| Crystal | Space group | Method | Result | experimental value |
|---|---|---|---|---|
| rhombohedral In2O3 | R-3 | DFT (r2SCAN) | hole mass (in the ab plane) 3.0 m_e; hole mass (along c) 3.1 m_e | - |
| cubic quadruple perovskite CaMn7O12 | - | r2SCAN+U | volume 10.1 Å³/atom | CaMn7O12 (R-3): volume 9.98 Å³/atom (diffraction) |
| HfRhIrSn | I-4m2 | DFT (r2SCAN) | bulk modulus 211 GPa | - |
| monoclinic Ba2La(CO3)3F | P2_1/m | r2SCAN with spin–orbit coupling | valence spin splitting 0.00 meV; valence spin splitting coefficient α 0.00 eV Å; conduction spin splitting 0.00 meV; conduction spin splitting coefficient α 0.00 eV Å | - |